Calculated properties

With HSEsol, we obtain for Cs2CuMnI5Cl (Fmm2) (spins up-up-down) a largest local magnetic moment (spin contribution) of 4.185 Bohr magnetons and an energy relative to the ferromagnetically initialized state of 4.728 meV per Mn atom.
With HSE06, we obtain for BaOsSbO6 (P312, No. 149) a largest local magnetic moment (spin contribution) of 2.208 Bohr magnetons.
With N12, we obtain for SrMnBi2 (I-4m2) (at 6 GPa) a largest local magnetic moment (spin contribution) of 3.213 Bohr magnetons. In the lab, SrMnBi2 (I4/mmm) at ambient pressure shows an ordered moment of 3.75 μB (single crystal, for Mn, 10 K, single-crystal neutron diffraction).
With HLE17, we obtain for CrTeBr (C2/m, No. 12) a largest local magnetic moment (spin contribution) of 3.746 Bohr magnetons.
Calculations on V2AgO6 (P-1, No. 2) (at 4 GPa) with PBEsol yield a largest local magnetic moment (spin contribution) of 0.000 Bohr magnetons.
Calculations on Ag2FeCuP2O8 (P-4) (+3% uniaxial strain along [001]) with HSE06 (remark: doubtful: it relaxed to a cell whose proportions differ from the given one's by over 8%) yield a largest local magnetic moment (spin contribution) of 3.537 Bohr magnetons, a total energy per atom referenced to zero strain of 0.721 meV per atom and a uniaxial stress σ (positive in tension) of 0.540 GPa.
Calculations on BaLaFe4O7 (I-4, No. 82) with mTASK yield a largest local magnetic moment (spin contribution) of 3.848 Bohr magnetons.
With HSE06, we obtain for TiRhCoGe (R3m, No. 160) (+1.6% biaxial strain in the (0001) plane) a largest local magnetic moment (spin contribution) of 1.780 Bohr magnetons.
Calculations on Cr3Al4In4 (Cm, No. 8) with HSE06 (remark: not the ground state) yield a largest local magnetic moment (spin contribution) of 3.944 Bohr magnetons.
Calculations on EuAgTeF (P4/nmm) (+3% uniaxial strain along [110]) with mBEEF yield a largest local magnetic moment (spin contribution) of 6.764 Bohr magnetons, a total energy per atom referenced to zero strain of 2.620 meV per atom and a uniaxial stress σ (positive in tension) of 1.290 GPa.
Calculations on Zr4CrCN4 (Imm2, No. 44) with HSE06 yield a largest local magnetic moment (spin contribution) of 2.905 Bohr magnetons.
Calculations on Sr2CuF6 (Cmce, No. 64) (+1% uniaxial strain along [100]) with B1WC yield a largest local magnetic moment (spin contribution) of 0.765 Bohr magnetons.